Computed values

Q: What does r²SCAN give for KRbCu2C4 (P4/mmm)?
A: The strong optical absorption onset E_onset at 10 μm⁻¹ is 2.234 eV, the power reflection coefficient at 589 nm is 20.30 %, the index of refraction at 589 nm is 2.635, the Im(ñ) at 589 nm is 0.103, the index of refraction at 193 nm is 1.508 and the Im(ñ) at 193 nm is 0.364.

Q: What does TASK give for SnS3 (P21/m) (at 1.5 GPa)?
A: The strong optical absorption onset E_onset at 10 μm⁻¹ is 1.163 eV, the power reflection coefficient at 589 nm is 35.73 %, the index of refraction at 589 nm is 3.259, the Im(ñ) at 589 nm is 1.464, the index of refraction at 193 nm is 1.936 and the Im(ñ) at 193 nm is 1.466.

Q: What does HSE give for Al2Ga4N5P (Cm)?
A: The strong optical absorption onset E_onset at 10 μm⁻¹ is 4.157 eV, the power reflection coefficient at 589 nm is 17.79 %, the index of refraction at 589 nm is 2.459, the Im(ñ) at 589 nm is 0.005, the index of refraction at 193 nm is 2.995 and the Im(ñ) at 193 nm is 1.191.

Task: estimate the HSE06+D3 result for Xe (P63/mmc).
Answer: strong optical absorption onset E_onset at 10 μm⁻¹ 8.008 eV, power reflection coefficient at 589 nm 3.352 %, index of refraction at 589 nm 1.448, Im(ñ) at 589 nm 0.000, index of refraction at 193 nm 1.617 and Im(ñ) at 193 nm 0.000
Experimentally, Xe (solid, Fm-3m) has a refractive index of 1.443 (at 546.1 nm, solid at the triple point).

Task: estimate the AK13 result for gamma-Ge3N4.
Answer: strong optical absorption onset E_onset at 10 μm⁻¹ 4.411 eV, power reflection coefficient at 589 nm 17.94 %, index of refraction at 589 nm 2.469, Im(ñ) at 589 nm 0.000, index of refraction at 193 nm 2.994 and Im(ñ) at 193 nm 0.849
When it is measured, the refractive index is 2.4 (Brillouin scattering combined with laser ultrasonics).

Q: What does rev-vdW-DF2 give for HCl3 (P21/m)?
A: The strong optical absorption onset E_onset at 10 μm⁻¹ is 3.010 eV, the power reflection coefficient at 589 nm is 10.37 %, the index of refraction at 589 nm is 1.945, the Im(ñ) at 589 nm is 0.087, the index of refraction at 193 nm is 2.191 and the Im(ñ) at 193 nm is 0.155.

Task: estimate the GGA-PBEsol result for Ga6Ba4O12S (I-43m).
Answer: strong optical absorption onset E_onset at 10 μm⁻¹ 4.173 eV, power reflection coefficient at 589 nm 10.12 %, index of refraction at 589 nm 1.933, Im(ñ) at 589 nm 0.000, index of refraction at 193 nm 1.949 and Im(ñ) at 193 nm 0.472

Q: What does r²SCAN give for Mg4S2SeTe (P4/mmm)?
A: The strong optical absorption onset E_onset at 10 μm⁻¹ is 4.156 eV, the power reflection coefficient at 589 nm is 19.46 %, the index of refraction at 589 nm is 2.579, the Im(ñ) at 589 nm is 0.000, the index of refraction at 193 nm is 2.295 and the Im(ñ) at 193 nm is 2.345.

Task: estimate the r²SCAN result for Mg2PN3 (Cmc21) (-0.75% uniaxial strain along [001]).
Answer: strong optical absorption onset E_onset at 10 μm⁻¹ 5.674 eV, power reflection coefficient at 589 nm 11.50 %, index of refraction at 589 nm 2.026, Im(ñ) at 589 nm 0.000, index of refraction at 193 nm 2.683 and Im(ñ) at 193 nm 0.492

Q: What does GGA-PBEsol give for In2CuNaSe4 (C2)?
A: The strong optical absorption onset E_onset at 10 μm⁻¹ is 1.557 eV, the power reflection coefficient at 589 nm is 30.19 %, the index of refraction at 589 nm is 2.784, the Im(ñ) at 589 nm is 1.277, the index of refraction at 193 nm is 1.784 and the Im(ñ) at 193 nm is 1.830.

Q: What does r2SCAN+rVV10 give for AlNa2H5 (P4/mmm) (+3.6% biaxial strain in the (110) plane, other dimensions held)?
A: The strong optical absorption onset E_onset at 10 μm⁻¹ is 5.057 eV, the power reflection coefficient at 589 nm is 7.662 %, the index of refraction at 589 nm is 1.766, the Im(ñ) at 589 nm is 0.000, the index of refraction at 193 nm is 2.489 and the Im(ñ) at 193 nm is 0.932.

Q: What does r²SCAN give for CaTiAs2O8 (C2/m)?
A: The strong optical absorption onset E_onset at 10 μm⁻¹ is 3.742 eV, the power reflection coefficient at 589 nm is 11.77 %, the index of refraction at 589 nm is 2.044, the Im(ñ) at 589 nm is 0.000, the index of refraction at 193 nm is 2.189 and the Im(ñ) at 193 nm is 0.669.

Q: What does GGA-PBEsol give for Al3B3N3SbP2 (P31m) (+1.5% biaxial strain in the (0001) plane)?
A: The strong optical absorption onset E_onset at 10 μm⁻¹ is 2.406 eV, the power reflection coefficient at 589 nm is 30.39 %, the index of refraction at 589 nm is 3.453, the Im(ñ) at 589 nm is 0.112, the index of refraction at 193 nm is 2.778 and the Im(ñ) at 193 nm is 2.108.

Q: What does HSE give for Mg2HgBeTe4 (P3m1)?
A: The strong optical absorption onset E_onset at 10 μm⁻¹ is 3.057 eV, the power reflection coefficient at 589 nm is 21.84 %, the index of refraction at 589 nm is 2.738, the Im(ñ) at 589 nm is 0.201, the index of refraction at 193 nm is 2.022 and the Im(ñ) at 193 nm is 2.296.

Q: What does revTPSS give for CdPb4Te5 (I4/mmm)?
A: The strong optical absorption onset E_onset at 10 μm⁻¹ is 1.267 eV, the power reflection coefficient at 589 nm is 64.11 %, the index of refraction at 589 nm is 5.206, the Im(ñ) at 589 nm is 4.418, the index of refraction at 193 nm is 1.353 and the Im(ñ) at 193 nm is 1.898.

Q: What does GGA-PBEsol give for MnCd3S3Se (Amm2)?
A: The strong optical absorption onset E_onset at 10 μm⁻¹ is 2.433 eV, the power reflection coefficient at 589 nm is 23.60 %, the index of refraction at 589 nm is 2.857, the Im(ñ) at 589 nm is 0.285, the index of refraction at 193 nm is 2.225 and the Im(ñ) at 193 nm is 1.718.

Task: estimate the HSE result for AgSrBaSb (F-43m).
Answer: strong optical absorption onset E_onset at 10 μm⁻¹ 0.858 eV, power reflection coefficient at 589 nm 26.64 %, index of refraction at 589 nm 2.345, Im(ñ) at 589 nm 1.264, index of refraction at 193 nm 1.095 and Im(ñ) at 193 nm 1.664

Task: estimate the HSE result for TlK2PO4 (Imm2).
Answer: strong optical absorption onset E_onset at 10 μm⁻¹ 5.356 eV, power reflection coefficient at 589 nm 6.816 %, index of refraction at 589 nm 1.707, Im(ñ) at 589 nm 0.000, index of refraction at 193 nm 2.079 and Im(ñ) at 193 nm 0.451

Task: estimate the HSE result for VSn2Ga3Ca3O14 (P321).
Answer: strong optical absorption onset E_onset at 10 μm⁻¹ 3.648 eV, power reflection coefficient at 589 nm 11.80 %, index of refraction at 589 nm 2.047, index of refraction at 193 nm 2.047 and Im(ñ) at 193 nm 0.695

Q: What does TPSSh give for Al2K2Se3S (Pm) (on the lattice of Rb2Al2Se3S)?
A: The strong optical absorption onset E_onset at 10 μm⁻¹ is 4.794 eV, the power reflection coefficient at 589 nm is 11.03 %, the index of refraction at 589 nm is 1.995, the Im(ñ) at 589 nm is 0.000, the index of refraction at 193 nm is 2.603 and the Im(ñ) at 193 nm is 1.236.

Q: What does mBJ give for SrCaSb4O8 (Cm)?
A: The strong optical absorption onset E_onset at 10 μm⁻¹ is 3.989 eV, the power reflection coefficient at 589 nm is 11.78 %, the index of refraction at 589 nm is 2.045, the Im(ñ) at 589 nm is 0.000, the index of refraction at 193 nm is 1.991 and the Im(ñ) at 193 nm is 1.057.

Task: estimate the r²SCAN result for NbInP2O8 (C2/m) (at 6 GPa).
Answer: strong optical absorption onset E_onset at 10 μm⁻¹ 1.226 eV, index of refraction at 193 nm 1.717 and Im(ñ) at 193 nm 0.764

Q: What does r2SCAN+rVV10 give for cubic TiPbO3?
A: The strong optical absorption onset E_onset at 10 μm⁻¹ is 3.017 eV, the power reflection coefficient at 589 nm is 24.95 %, the index of refraction at 589 nm is 2.996, the Im(ñ) at 589 nm is 0.002, the index of refraction at 193 nm is 2.227 and the Im(ñ) at 193 nm is 1.636.
Experimentally, TiPbO3 (tetragonal, P4mm) has a refractive index of 2.75 (at 589 nm).

Q: What does evGW0@r2SCAN give for Al4SrBaSe4Te4 (C222)?
A: The strong optical absorption onset E_onset at 10 μm⁻¹ is 4.457 eV, the power reflection coefficient at 589 nm is 16.29 %, the index of refraction at 589 nm is 2.353, the Im(ñ) at 589 nm is 0.000, the index of refraction at 193 nm is 2.815 and the Im(ñ) at 193 nm is 2.011.